As$_2$Cl$_2$Co$_2$Ni [Cm], +2.25% shear strain between [010] and [001] by DFT-PBEsol → mean distance to the nearest neighbour 2.208 Å, shortest distance from As to its first shell of neighbours 2.166 Å, longest distance from As to its first shell of neighbours 2.458 Å
Cd2PI [P3m1], -2.4% biaxial strain in the (0001) plane by rev-vdW-DF2 → energy relative to the unstrained cell 11.68 meV/atom, mean in-plane stress, positive in tension -2.406 GPa
InO$_3$W [Pm$\bar{3}$m] by PBE+rVV10L → volume 12.8 Å³ per atom
CaLiSn [P$\bar{6}$m2] by DFT-PBEsol → volume 24.2 Å³ per atom
BiHf$_2$KO$_6$ [P4/mmm] by LAK (remark: doubtful) → hole mass (harmonic mean over directions) 1.734 m_e
BrCd$_2$Sb [P3m1] by SevenNet-0 (machine-learned potential) → elastic constant C44 5.00 GPa, Poisson's ratio (Hill average) 0.405, longitudinal speed of sound in a polycrystal 2.760 km/s, transverse speed of sound in a polycrystal 1.105 km/s, elastic Debye temperature 112.7 K
O$_8$Si$_3$Sn [P3m1] by DFT-PBEsol → lattice constant a 5.440 Å, lattice constant c 9.150 Å, density 2.344 g/cm³, mean distance to the nearest neighbour 1.634 Å
CuH$_2$InO$_2$ [P$\bar{4}$m2], at 8 GPa by DFT-PBE → lattice constant a 4.710 Å, lattice constant c 2.760 Å, density 5.761 g/cm³, mean distance to the nearest neighbour 1.444 Å, shortest distance from In to its first shell of neighbours 2.362 Å, longest distance from In to its first shell of neighbours 2.842 Å
Ge$_2$N$_4$Sn [Imma], +2% biaxial strain in the (001) plane by DFT-PBE → electron effective mass 0.14 electron masses
Co5Pd3Si2Ge2 [Pmm2] by DFT-PBE → formation energy -0.26 eV per atom
CdHg$_5$S$_6$ [C2] by DFT (LDA) (remark: doubtful: it relaxed to a cell whose proportions differ from the given one's by over 8%) → volume 20.9 Å³ per atom
silver bismuth sulfide (AgBiS$_2$) [R$\bar{3}$m], +3.6% uniaxial strain along [11-20], other dimensions held by DFT-PBEsol → lowest optical phonon at the zone centre (negative if imaginary) 51.45 cm⁻¹
AsGaInSb [Pm], +4.5% shear strain between [100] and [010] by DFT-PBE → mean distance to the nearest neighbour 2.609 Å, shortest distance from In to its first shell of neighbours 2.653 Å, longest distance from In to its first shell of neighbours 2.827 Å
δ-NiIn [Pm-3m] by DFT-r2SCAN → volume 15.1 Å³ per atom
HfN$_6$TaV$_4$ [P3m1], -2.4% biaxial strain in the (10-10) plane by LAK → density of states within about 0.4 eV of the Fermi level 0.578 states/eV per atom
dolomite C$_2$CaMgO$_6$, -1.2% biaxial strain in the (0001) plane by DFT-PBEsol → volume 10.5 Å³ per atom; vs observed: unstrained C2CaMgO6 (R-3): volume 10.69 Å³/atom (diffraction)